Calculated properties

BaSeSO6 [R3], +1.6% biaxial strain in the (0001) plane, other dimensions held
functional: HSE12s
calculated direct gap Eg,dir: 5.819 eV

TiSiO4 [C2221]
functional: r²SCAN
calculated direct gap Eg,dir: 4.584 eV

Au2CsK2RbSb2 [Pm], under biaxial strain of -1.5% in the (001) plane
functional: vdW-DF3-opt1
calculated direct gap Eg,dir: 0.988 eV

Mg3O4Zn [P3m1], under uniaxial strain of +2% in the [0001] direction
functional: HSE06
calculated direct gap Eg,dir: 3.663 eV

ScIn3O6 [P-6m2]
functional: GGA-PBEsol
calculated direct gap Eg,dir: 1.505 eV

BiCrO3 [R3c]
functional: GGA-PBEsol
calculated direct gap Eg,dir: 1.238 eV

Se3Sr [Pc]
functional: HSE06
calculated direct gap Eg,dir: 1.460 eV
mh* (harmonic average over directions): 0.561 m_0

Pb3S2Se4Sn3 [C2]
functional: HSE06
calculated direct gap Eg,dir: 0.324 eV

Pb3Sn2S2Se3 [R3m]
functional: r²SCAN+rVV10
remark: doubtful: the gap is so narrow that the bands may be crossed or inverted
calculated direct gap Eg,dir: 0.098 eV

LiMgRbTe2 [I-4m2]
functional: HSE06
calculated direct gap Eg,dir: 3.220 eV

Pb2SeTe [P-3m1]
functional: evGW0@PBEsol
calculated direct gap Eg,dir: 1.259 eV
experiment: PbSe0.5Te0.5 (alloy, Fm-3m): band gap 0.3 eV (300 K, optical gap)

calcite-type BGaO3 [R-3c], under uniaxial strain of +1.6% in the [0001] direction
functional: GLLB-SC
calculated direct gap Eg,dir: 6.611 eV

Bi2CaO4 [R-3m], lattice fixed to that of SrBi2O4
functional: DD-r²SCANH
calculated direct gap Eg,dir: 4.360 eV

F6GeKLi [P312]
functional: HSE06
calculated direct gap Eg,dir: 8.919 eV

Br2Cl4HfK2 [I4/m], lattice fixed to that of Rb2HfCl4Br2
functional: HSE06
calculated direct gap Eg,dir: 5.053 eV

Cd3Hg2S5 [R3m], -3% uniaxial strain along [0001], other dimensions held
functional: HSE06
calculated direct gap Eg,dir: 1.179 eV
E_strain: 6.959 meV/atom
uniaxial tensile stress (negative in compression): -2.901 GPa

Ba2SSe [R-3m]
functional: HISS+SOC
calculated direct gap Eg,dir: 3.223 eV

Al2As4BGa [P3m1], lattice fixed to that of GaAl2BP4
functional: HSE06
calculated direct gap Eg,dir: 1.021 eV

LuGa2N3 [Imm2], on the lattice of LuAl2N3
functional: revTPSS
calculated direct gap Eg,dir: 2.027 eV

KCaIrH6 [F-43m]
functional: r²SCAN+SOC
calculated direct gap Eg,dir: 3.291 eV

rhombohedral KNbO3, under biaxial strain of -0.5% in the (10-10) plane
functional: RS-DDH
calculated direct gap Eg,dir: 4.772 eV

MgGeO3 [C2/m]
functional: HSE06
calculated direct gap Eg,dir: 4.813 eV
experiment: MgGeO3 (Pbca): optical gap 5.68 eV (polycrystal, 295 K, diffuse reflectance)

S2SeTeZn4 [P-4m2]
functional: LDA
calculated direct gap Eg,dir: 1.188 eV

Ca2HN [P-3m1]
functional: GGA-PBEsol
calculated direct gap Eg,dir: 1.819 eV

Ba2CaS3 [P-3m1]
functional: SCAN+rVV10
calculated direct gap Eg,dir: 2.764 eV

KCaP [P4/nmm]
functional: DD-RSH-CAM
calculated direct gap Eg,dir: 2.909 eV

Al3Bi3Cd2Se3Zn [Cm]
functional: r²SCAN+D3(BJ)-ATM
remark: doubtful: the gap is so narrow that the bands may be crossed or inverted
calculated direct gap Eg,dir: 0.056 eV

CMgO3 [P321], under uniaxial strain of -1% in the [0001] direction
functional: GGA-PBEsol
calculated direct gap Eg,dir: 5.155 eV

Al2CaO6Zr [R3]
functional: r²SCAN
calculated direct gap Eg,dir: 4.997 eV

Se2Sr [C2/c]
functional: B3PW91
calculated direct gap Eg,dir: 1.952 eV

MgSe2Zn [R3m], under biaxial strain of -1.5% in the (0001) plane
functional: GLLB-SC
calculated direct gap Eg,dir: 3.012 eV

ClCsLi2Te [I4mm]
functional: r²SCAN0
calculated direct gap Eg,dir: 4.539 eV